Simulation summary

Calculations on Ni5Pt (space group P-6m2) (+1.5% biaxial strain in the (0001) plane) with MS-B86bl yield a mean atomic volume of 11.9 Å3/atom. Calculations on rock-salt gallium monotelluride (space group Fm-3m) (+2.25% shear strain between [001] and [110]) with r2SCAN meta-GGA yield a lowest q = 0 optical phonon frequency ν_opt (minus sign if imaginary) of 65.90 cm-1. With HSE06 hybrid DFT, we obtain for AlIn2PSb2 (space group Cm) a formation enthalpy of -0.29 eV atom⁻¹. Calculations on CrHfC (space group P3m1) with HSE12 yield a net magnetic moment μ of 0.67 μB per atom. With mBJ, we obtain for KCsS (space group P42/mmc) a reciprocal of the direction-averaged inverse hole effective mass of 2.646 m_0. With r2SCAN meta-GGA, we obtain for RbHS (rubidium bisulfide) (space group Cmcm) (-2% biaxial strain in the (001) plane) a lattice constant a of 4.863 Å, a b-axis lattice constant of 7.062 Å, a c-axis length of 8.840 Å, a ρ_calc of 2.593 g/cm³, a nearest-neighbor distance averaged over all atoms of 2.001 Å and a shortest bond length from S to its first coordination sphere of 1.347 Å. Calculations on V2ScYO8 (space group I-4) (-1.5% biaxial strain in the (001) plane) with DFT (PBEsol) yield a low-frequency dielectric constant of 20.3. With r2SCAN+SOC, we obtain for Au2CuSbS4 (space group I-42m) a formation enthalpy of -0.06 eV atom⁻¹. With r2SCAN meta-GGA, we obtain for rock-salt rubidium iodide (space group Fm-3m) a mean atomic volume of 50.7 Å3/atom. Experiment gives RbI (Fm-3m) a volume of 49.47 Å³/atom (diffraction). With vdW-DF3-opt1, we obtain for WZrS4 (space group Cm) a formation enthalpy of -1.17 eV atom⁻¹. With rVV10, we obtain for GeSe2 (germanium(IV) selenide) (space group P63mc) (-1.5% biaxial strain in the (0001) plane) a mean density of states in a window of roughly ±0.2 eV centred on EF of 0.393 states/eV per atom, an energy relative to the unstrained structure of 2.917 meV per atom and a ⟨σ∥⟩ (tension positive) of -1.170 GPa. With vdW-DF2, we obtain for Sn2SrN2 (space group R-3m) a calculated band-gap energy of 0.62 eV. With r2SCAN meta-GGA, we obtain for YSc3Al4Pb4 (space group Cm) a ρ_calc of 6.977 g/cm³, a nearest-neighbor distance averaged over all atoms of 2.950 Å, a lattice constant a of 8.314 Å, a b-axis lattice constant of 11.88 Å, a c-axis length of 5.962 Å and a lattice angle β of the conventional cell of 110.4 deg. With r2SCAN+D3(BJ), we obtain for CaCdSi (space group P4/nmm) a mean atomic volume of 22.7 Å3/atom. Calculations on MgV2O6 (space group C2/m) (+0.8% biaxial strain in the (001) plane) with DFT (PBEsol) (remark: doubtful: this method may have relaxed the cell to another structure than the given one) yield a lowest q = 0 optical phonon frequency ν_opt (minus sign if imaginary) of 83.72 cm-1 and a mean clamped-ion dielectric constant of 4.074. Calculations on Sc4NO3 (space group Pm-3m) with r2SCAN meta-GGA yield a calculated band-gap energy of 0.00 eV. Calculations on Al6Si5 (space group R-3c) with MACE-MPA-0 (machine-learned potential) (remark: without LO-TO splitting) yield a highest Γ-point phonon frequency of 370 cm-1. Calculations on AlCdLiTe3 (space group Cm) with HSE06 hybrid DFT (remark: doubtful) yield a reciprocal of the direction-averaged inverse hole effective mass of 0.434 m_0. Calculations on ilmenite-type MnNiO3 (space group R-3) with MS1 yield a formation enthalpy of -1.75 eV atom⁻¹. With r2SCAN meta-GGA, we obtain for Sr2CuO3 (distrontium copper trioxide) (space group Immm) (+2% biaxial strain in the (010) plane) (remark: without LO-TO splitting) a highest Γ-point phonon frequency of 559 cm-1. With HSE12, we obtain for Pt7Te (space group Fm-3m) a calculated band-gap energy of 0.00 eV. Calculations on TaSi4C5 (space group P3m1) with RPA@r2SCAN yield a formation enthalpy of -0.15 eV atom⁻¹. With rev-vdW-DF2, we obtain for rhombohedral graphite (carbon) (at 1 GPa) a lowest q = 0 optical phonon frequency ν_opt (minus sign if imaginary) of 852.3 cm-1. With SevenNet-l3i5 (machine-learned potential), we obtain for In2Ag3Au (space group Pm) a lowest q = 0 optical phonon frequency ν_opt (minus sign if imaginary) of 44.53 cm-1.